| Crystal | Space group | System | experiment | Theory | Remark | Result |
|---|---|---|---|---|---|---|
| AgNiZn2 | P4/mmm, no. 123 | on the lattice of RhNiZn2 | - | r2SCAN | without LO-TO splitting | top zone-centre optical mode 275 cm⁻¹ |
| TaVWRu | P4mm | -1.5% uniaxial strain along [110] | - | PBEsol | doubtful: differences from other cells or methods may come from unequal k-meshes, smearings or other settings | wavenumber of the lowest-lying optical phonon at the Brillouin zone centre (negative if imaginary) 116.7 cm⁻¹ |
| In3BP4 | Amm2, no. 38 | - | - | SCAN | doubtful: it includes the strain energy of another functional's geometry | E_form -0.09 eV atom⁻¹ |
| TiRu3O8 | Immm | - | - | optB88-vdW | - | DOS within ~0.4 eV of EF 0.619 states/eV per atom |
| full-Heusler TaFe2Al | - | +0.8% biaxial strain in the (110) plane | - | mBEEF | - | E_strain 2.368 meV/atom; direction-averaged in-plane stress σip (positive for tension) 4.027 GPa |
| ZnPb3S2Se2 | Pmm2, no. 25 | - | - | r2SCAN | without LO-TO splitting | top zone-centre optical mode 273 cm⁻¹ |
| Cs2AgAs | Cmcm, no. 63 | +4.5% biaxial strain in the (001) plane | - | PBEsol | doubtful | static dielectric constant κ 14.0 |
| TaVTi4Ga2 | I4/mmm, no. 139 | - | - | LDA | - | DOS within ~0.2 eV of EF 1.397 states/eV per atom; DOS spin polarization near EF -9.95 %; maximum local spin moment 0.604 μ_B |
| PdNi3Si2 | P4mm | - | - | MS2 | - | DOS within ~0.2 eV of EF 0.161 states/eV per atom |
| La3AuS6 | P-1, no. 2 | -2.4% biaxial strain in the (001) plane | - | PBEsol | - | E_strain 8.894 meV/atom; direction-averaged in-plane stress σip (positive for tension) -2.399 GPa |
| Cu8Co | I4/mmm, no. 139 | on the lattice of Cu8Al | - | HSE06 | - | calculated Eg 0.00 eV |
| tantalum (Ta) | Im-3m, no. 229 | +2.4% uniaxial strain along [111], other dimensions held | unstrained Ta (Im-3m): band gap 0 eV (a metal, no gap) | HSE06 | - | calculated Eg 0.00 eV |